Formula, Space group, Theory, Result, measured
RuZrCa2O6, "Fm-3m, no. 225", PBEsol, density 4.902 g/cm³; mean distance to the nearest neighbour 2.119 Å; lattice constant a 7.933 Å; mean distance from the Ca site to its 12 nearest neighbours 2.805 Å, -
Ti2ScKO6, "P4/mmm, no. 123", PBE, density 3.960 g/cm³; mean distance to the nearest neighbour 2.075 Å; lattice constant a 3.880 Å; lattice constant c 7.683 Å; mean distance from the Ti site to its 6 nearest neighbours 1.946 Å, -
YPd2Si2, I4/mmm, PBEsol, density 7.151 g/cm³; mean distance to the nearest neighbour 2.525 Å; lattice constant a 4.094 Å; lattice constant c 9.916 Å; mean distance from the Pd site to its 4 nearest neighbours 2.436 Å, "a = 4.128, c = 9.857 Å (powder, X-ray diffraction)"
rutile MnF2, P42/mnm, PBEsol, density 3.890 g/cm³; mean distance to the nearest neighbour 2.112 Å; lattice constant a 4.891 Å; lattice constant c 3.317 Å; mean distance from the Mn site to its 6 nearest neighbours 2.128 Å, "density = 3.98 g/cm³ (single crystal), a = 4.87, c = 3.3 Å (rutile)"
β-brass (ZnCu), -, PBE, density 8.191 g/cm³; mean distance to the nearest neighbour 2.570 Å; lattice constant a 2.968 Å; mean distance from the Cu site to its 8 nearest neighbours 2.570 Å, "density = 8.32 g/cm³ (zhanghengite, calculated from X-ray cell), a = 2.94 Å (β-brass, CsCl type, 298 K)"
cubic WC, -, PBEsol, density 15.81 g/cm³; mean distance to the nearest neighbour 2.175 Å; lattice constant a 4.350 Å; mean distance from the W site to its 6 nearest neighbours 2.175 Å, "a = 4.252 Å (β, B1 (rock-salt), single-phase cubic); WC (P-6m2): density = 15.77 g/cm³ (X-ray)"
Zr2HfSiO8, "P2/m, no. 10", PBEsol, density 6.264 g/cm³; mean distance to the nearest neighbour 1.953 Å; lattice constant a 4.667 Å; lattice constant b 3.127 Å; lattice constant c 9.395 Å; β of the conventional cell 91.50 °, -
corundum-type Ti2O3, R-3c, PBE, density 4.538 g/cm³; mean distance to the nearest neighbour 2.021 Å; lattice constant a 5.100 Å; lattice constant c 14.01 Å; mean distance from the Ti site to its 6 nearest neighbours 2.049 Å, "density = 4.56 g/cm³, a = 5.149, c = 13.642 Å (corundum, 298 K)"